cubic UN: calculated and measured properties

### Bulk modulus
| source | value | notes |
|---|---|---|
| DFT-LDA | 254.8 GPa | calculated |
| MACE-MPA-0 (machine-learned potential) | 203.5 GPa | calculated |
| GGA-PBEsol | 238.1 GPa | calculated |
| experiment | 200 GPa | - |
| experiment | 193 GPa | - |

### Formation energy
| source | value | notes |
|---|---|---|
| AM05 | -1.261 eV/atom | calculated |
| BEEF-vdW, with its ensemble's spread | -1.305 eV/atom | calculated |
| PBE+D3 | -1.315 eV/atom | calculated |
| BEEF-vdW | -1.323 eV/atom | calculated |
| revTPSS | -1.337 eV/atom | calculated |
| revPBE+D3 | -1.258 eV/atom | calculated |
| B3LYP | -1.714 eV/atom | calculated |
| DFT-LDA | -1.469 eV/atom | calculated |
| GGA-PBEsol | -1.341 eV/atom | calculated |
| r²SCAN-L | -1.546 eV/atom | calculated |
| OFR2 | -1.442 eV/atom | calculated |
| HSE06+D3 | -1.575 eV/atom | calculated |
| r²SCAN | -1.553 eV/atom | calculated |
| HSE | -1.665 eV/atom | calculated |
| experiment | -69.5 kcal/mol, or -1.51 eV/atom | formation enthalpy, 298 K |
| experiment | -68.5 kcal/mol, or -1.49 eV/atom | formation enthalpy, rock-salt (B1), 298 K |
| experiment | -290.8 kJ/mol, or -1.507 eV/atom | formation enthalpy, 298 K |

### Volume
| source | value | notes |
|---|---|---|
| revTPSS | 14.1 Å³/atom | calculated |
| RPBE | 14.68 Å³/atom | calculated |
| HSE06+D3 | 14.35 Å³/atom | calculated |
| r²SCAN | 14.73 Å³/atom | calculated |
| DFT-LDA | 13.7 Å³/atom | calculated |
| GGA-PBEsol | 13.92 Å³/atom | calculated |
| MACE-MPA-0 (a learned potential that was trained on PBE), at its own relaxed structure and not DFT's | 14.42 Å³/atom | calculated |
| r²SCAN-L | 14.94 Å³/atom | calculated |
| optB86b-vdW | 14.23 Å³/atom | calculated |
| PBE0 | 14.98 Å³/atom | calculated |
| B3LYP | 15.68 Å³/atom | calculated |
| HSE | 14.92 Å³/atom | calculated |
| GGA-PBE | 14.43 Å³/atom | calculated |
| revPBE | 14.61 Å³/atom | calculated |
| experiment | 14.56 Å³/atom | diffraction |
| experiment | 14.62 Å³/atom | diffraction |